Computed values

Formula & Symmetry & System & Theory & Remark & Calculated smallest direct gap [eV] & experiment \\
\hline
O2Ti & P3_221 & - & HSE06 hybrid DFT & - & 5.080 & O2Ti (anatase, I41/amd): smallest direct gap = 3.5 eV \\
InGa3Al2P6 & Pm & +0.5% uniaxial strain along [010] & GW (G₀W₀@PBE) & - & 2.193 & - \\
Hg2GeSe4 & I-4 & - & HSE06@PBE & - & 1.171 & band gap = 1.17 eV (powder, UV-vis diffuse reflectance) \\
Sr2HfGeO6 & Fm-3m & - & DFT (PBEsol) & - & 4.637 & - \\
GeSc4Te7 & P-3m1 & (0001) in-plane biaxial strain of -0.8% & LAK & - & 1.169 & - \\
GeLi2O3 & Cmc2_1 & (010) in-plane biaxial strain of +0.5% & PBE+D3(BJ) & - & 3.694 & unstrained GeLi2O3 (Cmc21): optical gap = 6.0 eV \\
AlAuF6Rb2 & Fm-3m & - & HSE06 hybrid DFT & - & 3.298 & - \\
Br2CdO2Zr & P4mm & under 4 GPa & r2SCAN+rVV10 & - & 1.974 & - \\
Cu2O & R-3m & +2.4% uniaxial strain along [1-100], other dimensions held & PBE+D3 & - & 1.073 & unstrained Cu2O (Pn-3m): band gap = 2.17 eV (300 K, direct) \\
cubic AlLaO3 & - & (001) in-plane biaxial strain of -2.25% & HSE06@PBE & - & 5.027 & unstrained AlLaO3 (perovskite, R-3c): band gap = 5.6 eV \\
ordered Sn0.5Ge0.5S & Cm & - & GW (G₀W₀@PBE) & - & 0.313 & - \\
Na2O6TaV & Fm-3m & under 12 GPa & HSEsol & - & 1.873 & - \\
sellaite (F2Mg) & - & (001) in-plane biaxial strain of -3.6% & DFT (PBEsol) & - & 7.123 & unstrained F2Mg (P42/mnm): band gap = 12.4 eV (reflectance) \\
Sn3Si2 & Cm & -2% biaxial strain in the (001) plane & r2SCAN meta-GGA & - & 0.603 & - \\
ordered Ga0.25Al0.75N & Pm & [100]–[010] shear strain: +3.6% & r2SCAN meta-GGA & - & 4.028 & Ga0.25Al0.75N (alloy, wurtzite, P63mc): band gap = 5.25 eV (film, 300 K, deep-UV photoluminescence) \\
CdMgSTe & R3m & - & TPSS & - & 0.958 & - \\
ordered Ge0.3125Si0.6875 & Pm & (010) in-plane biaxial strain of +1% & DFT (PBEsol) & doubtful: the gap is so narrow that the bands may be crossed or inverted & 0.342 & - \\
HgO & P3221 & +0.75% biaxial strain in the (0001) plane & PBE+D3(BJ) & - & 1.333 & - \\
phenacite-type Ge3N4 & - & uniaxially strained by -1% along [0001] & HSE06@PBE & - & 3.323 & - \\
beta-AsLi3O4 & - & - & DFT-LDA & - & 4.511 & - \\
fluorite O2Th & - & (001) in-plane biaxial strain of +2% & r2SCANh+SOC & - & 5.759 & unstrained O2Th (fluorite (cubic), Fm-3m): band gap = 5.4 eV (single crystal, spectroscopic ellipsometry) \\
hexagonal S2W & - & - & TASK & - & 1.898 & smallest direct gap = 1.97 eV (roughly, as the A exciton's energy, at an unstated temperature, by spectroscopic ellipsometry, on exfoliated multilayer flakes) \\
GaLuO3 & R32 & - & r2SCANh & - & 4.443 & - \\
marcasite-type FeSe2 & Pnnm & - & B3LYP & - & 2.507 & - \\